r2SCAN+rVV10 predicts that Ce3Au6Sn5 (Pmmn, #59) (remark: the magnetic order is undecided) has a maximum magnetic moment on an individual atom of 1.06 Bohr magnetons, a saturation magnetisation μ_0M_s of 0.04 T, an abs((N_↑ − N_↓)/(N_↑ + N_↓)) at E_F of 3 % and a magnetic energy difference ΔE = E_other − E_FM (lowest-energy other order) of -7 meV per magnetic atom.
r2SCAN meta-GGA predicts that Ti6Ga2O (20-21) (P-3m1, #164) (remark: on (20−21), next to Ga and Ti) has a r2SCAN dissociative adsorption energy of H2 (adjacent fragments) of -1.68 eV.
r2SCAN+rVV10 predicts that MgZn2S3 (Cc, #9) has a volume per atom of 20.4 Å³/atom.
r2SCAN meta-GGA gives wallisite TlPbCuAs2S5 (111) an ionization potential of 4.88 eV.
r2SCAN meta-GGA predicts that Cu6ScO8 (Fm-3m) has a volume per atom of 12.5 Å³/atom.
r2SCAN+rVV10 gives triclinic BiTaO4 (1-20) a surface formation energy of 1.02 J/m2.
HSE06 hybrid DFT predicts that CdSbP (C2, #5) has a calculated minimum direct band gap of 1.36 eV.
r2SCANh predicts that Cd8Ge7SiP16 (I-4) (no spin) has a calculated band-gap energy of 1.92 eV.
r2SCAN+rVV10, harmonic gives Pb3TiO5 (P21/m, #11) a r2SCAN frequency of the lowest optical mode at Γ (negative values denote imaginary frequencies) of 39 1/cm, a highest Γ-point phonon frequency without LO-TO splitting (r2SCAN) of 759 1/cm, a r2SCAN frequency of the softest cell-doubling mode (imaginary shown as negative) of 21 1/cm, a most negative vibrational frequency with the r2SCAN meta-GGA (0 if all frequencies are real) of 0 1/cm, a r²SCAN maximum phonon frequency ω_max of 845 1/cm and a first moment of the normalized r2SCAN phonon density of states of 274 1/cm.
the single-layer tool (HSE06, on r2SCAN+rVV10's structure) predicts that ordered BiTe0.5S2.5 (Cmcm, #63) has a HSE06 band gap of the free-standing monolayer of 1.31 eV.
r2SCAN meta-GGA predicts that anti-bixbyite Mg3N2 has a ΔH_f of -0.92 eV/atom. Experimentally, it has a formation enthalpy of -110.24 kcal/mol (298.15 K).
HSE06 hybrid DFT predicts that ordered Mg0.75Zn0.25Te (P-43m, #215) has a ΔH_f of -0.93 eV/atom.
r2SCAN+rVV10 predicts that orthorhombic BaSi2 has a volume per atom of 28.9 Å³/atom. When it is measured, the volume is 29.03 Å³/atom (diffraction).
HSE06 hybrid DFT gives K2BaMg(PO4)2 (P-3m1, #164) a calculated band-gap energy of 7.23 eV.
the study of adsorption in HSE06+D4 (starting from r2SCAN's structures) predicts that TiNb2C2 (10-1) (C2/c, #15) has a ΔE_O* (HSE06+D4) of -2.93 eV.
r2SCAN meta-GGA predicts that Mn3B (Cmcm, #63) has a density of 6.77 g/cm3, an energy above the lowest-energy combination of other phases of 18 meV/atom, an energy of cohesion of 4.19 eV/atom and a Fermi-level density of states of 0.23 per eV per atom.
r2SCAN+U predicts that Nb3VO8 (Cm, #8) has a density of 4.76 g/cm3, an energy above the lowest-energy combination of other phases of 54 meV/atom and a Fermi-level density of states of 0.17 per eV per atom.
r2SCAN meta-GGA gives La3In5O12 (100) (Ia-3d, #230) (remark: may be polar) a surface formation energy of 1.30 J/m2.
rev-vdW-DF2 gives Ta3Se2 (I4/mmm, #139) a density of 11.99 g/cm3, an energy above the lowest-energy combination of other phases of 31 meV/atom and a Fermi-level density of states of 0.42 per eV per atom.
learned potential, on a structure that it relaxed and DFT didn't predicts that TiNb5C4 (100) (C2/m, #12) has a ΔE_H* (MLFF energy and relaxation, not DFT-relaxed) of -1.03 eV, a ΔE_N* (MLFF energy and relaxation, not DFT-relaxed) of -4.01 eV and an adsorption energy of H relative to that of N from a machine-learned potential, on a structure relaxed with that potential rather than DFT of 2.979 eV.
G0W0 with spin-orbit coupling gives Ag3AuTe2 (I4132, #214) a calculated band-gap energy of 0.37 eV. In the lab, Ag3AuTe2 (I4132) shows a band gap of 0.58 eV (cubic petzite, powder, 300 K, UV-Vis-NIR diffuse reflectance).
r2SCAN meta-GGA predicts that a single rhodium impurity atom in RhAg24Sn7 (Imm2, #44) (remark: with the Rh on Ag) has a dopant solution energy of -0.26 eV, a dopant ΔH_sol at saturation of 0.95 eV, a solute misfit volume ΔV of -5.6 Å^3 and an E_b (solute–vacancy) of 0.16 eV.
r2SCAN+rVV10 gives MnCu8 (I4/mmm, #139) a crystal elongation from the Wulff construction of 1.02, a degree of flatness of the equilibrium particle shape of 1, an average surface energy γ_avg of the Wulff particle of 1.91 J/m2, an energy of formation for a particle 5 nanometres in size of 0.178 eV/atom and a sphericity (Wulff construction) of 0.95.
r2SCAN meta-GGA gives YGa (Pm-3m, #221) a B_0 of 69 GPa.
r2SCAN meta-GGA predicts that Ti2SnO6 (P42/mnm, #136) has a self-trapping energy E_ST of a hole of 0.19 eV and a self-trapped hole level depth of 1.19 eV.
B3LYP predicts that Ba7ZnTa16O48 (Cm, #8) has a calculated band-gap energy of 5.77 eV.
r2SCAN meta-GGA predicts that cubic perovskite BaMoO3 (Pm-3m, #221) (without spin polarization) has a ΔH_f of -2.62 eV/atom. As measured, BaMoO3 (Pm-3m) has a formation enthalpy of -1234 kJ/mol.
r2SCAN+rVV10 predicts that CuSnF6 (P-1, #2) (remark: the magnetic order is undecided) has a maximum magnetic moment on an individual atom of 0.80 Bohr magnetons, a saturation magnetisation μ_0M_s of 0.00 T and a magnetic energy difference ΔE = E_other − E_FM (lowest-energy other order) of 0.0 meV per magnetic atom.
DFT (PBEsol) gives Ba3Pt8Tl (0001) (R3m, #160) a surface formation energy of 1.09 J/m2.
HSE06 hybrid DFT predicts that La15InMo8O48 (Cm) has a ΔH_f of -2.85 eV/atom.
r2SCAN meta-GGA predicts that Bi7AlV24O72 (C2, #5) has a magnetic moment of 0.00 Bohr magnetons per atom.
the study of a defect (r2SCAN, along one configuration coordinate) predicts that the point defect Mg_Al in Al2CS (I-42d, #122) has a FWHM of the defect emission band at room temperature of 0.33 eV and a Huang-Rhys factor of the defect of 4.7.